Calculations on PdAu$_{4}$Sn in C2/m (+0.75% biaxial strain in the (010) plane) with SevenNet-l3i5 (machine-learned potential) yield a cell volume per atom of 18.5 A^3/atom.
With PET-MAD-S 1.6 (machine-learned potential), we obtain for ScHf$_{5}$ in P$\bar{6}$2m a cell volume per atom of 22.7 A^3/atom.
With r2SCAN+SOC, we obtain for LaZnGe$_{2}$Si in I4mm a mean density of states in a window of roughly ±0.2 eV centred on E$_{F}$ of 0.315 states/eV per atom.
With PBEsol, we obtain for Na$_{2}$Tl$_{2}$Se$_{5}$S in Cm a calculated band gap of 0.58 eV.
With r2SCAN, we obtain for In$_{2}$Al$_{3}$As$_{3}$P$_{2}$ in R3m (at 1.5 GPa) a relative volume variation of -1.958 %.
With CAM-B3LYP, we obtain for K$_{3}$In$_{2}$Br$_{5}$ in I4/mmm a cell volume per atom of 37.9 A^3/atom.
Calculations on CuAuGaBO$_{4}$ in I$\bar{4}$ with r2SCAN yield a ρ$_{calc}$ of 7.942 g/cm3, a mean nearest-neighbour (NN) spacing of 1.725 Å, a length of lattice vector a of 4.743 Å, a c-axis lattice parameter of 7.528 Å and a ⟨d⟩ from the Au site to its 4 NNs of 2.364 Å.
Calculations on Cu$_{6}$AlGa in P$\bar{6}$m2 with PET-MAD-S 1.6 (machine-learned potential) yield a G$_{H}$ of 65.70 GPa, a Young's modulus (Voigt–Reuss–Hill average) of 168.7 GPa, a single-crystal elastic constant C11 of 218.6 GPa, a single-crystal elastic constant C12 of 101.9 GPa, a single-crystal elastic constant C13 of 70.57 GPa and a single-crystal elastic constant C33 of 249.2 GPa.
With HSE06, we obtain for K$_{2}$TiRuO$_{6}$ in Fm$\bar{3}$m a VRH Poisson's ratio of 0.246, an aggregate compressional wave velocity V$_{P}$ of 8.579 km s⁻¹, a v$_{t}$ (polycrystal) of 4.982 km s⁻¹ and a θ$_{D}$ from elastic constants of 729.3 K.
Calculations on In3GaAs4 in P-4m2 (+1.5% biaxial strain in the (110) plane) with PBEsol yield a strain-induced change in total energy of 2.744 meV per atom and a mean biaxial stress (tension positive) of 1.121 GPa.
Calculations on RuFeP$_{4}$ in P2/m with HSE06 yield a length of lattice vector a of 4.992 Å, a lattice constant b of 2.785 Å, a c-axis lattice parameter of 5.757 Å, a ρ$_{calc}$ of 5.826 g/cm3, a mean nearest-neighbour (NN) spacing of 2.247 Å and an average distance from Ru to its 6 nearest neighbors of 2.338 Å.
With PBEsol, we obtain for Ba$_{2}$YAu$_{5}$S$_{6}$ in C2/m (remark: doubtful) a mean electronic dielectric constant ε$_{∞}$ of 10.37 and a n$_{∞}$ (orientational average) of 3.220.
With PBEsol+SOC, we obtain for HfAl$_{2}$Mn$_{3}$ in P4/mmm (+5.4% shear strain between [100] and [001]) a net spin moment of 1.20 Bohr magnetons per atom.
With HSE06, we obtain for Be$_{2}$Mg$_{2}$SeTe$_{3}$ in P$\bar{4}$m2 (on the lattice of Be2Mg2STe3) a calculated band gap of 2.71 eV.
Calculations on wurtzite CdS with SCAN yield a calculated minimum direct band gap of 1.544 eV. In the lab, it shows a band gap of 2.4 eV (295 K).
With r2SCAN, we obtain for Cu3AsS4 in Pmn21 (+1% biaxial strain in the (100) plane) a length of lattice vector a of 7.316 Å, a lattice constant b of 6.471 Å, a c-axis lattice parameter of 6.188 Å, a ρ$_{calc}$ of 4.464 g/cm3, a mean nearest-neighbour (NN) spacing of 2.265 Å and a distance from sulfur to the closest atom in its first coordination shell of 2.246 Å. Measurements on Cu3AsS4 (Pmn21) find a = 7.399, b = 6.428, c = 6.145 Å (diffraction, on the paper's own axes). Measurements on unstrained Cu3AsS4 (enargite, Pmn21) find a density of 4.45 g/cm³ (natural mineral).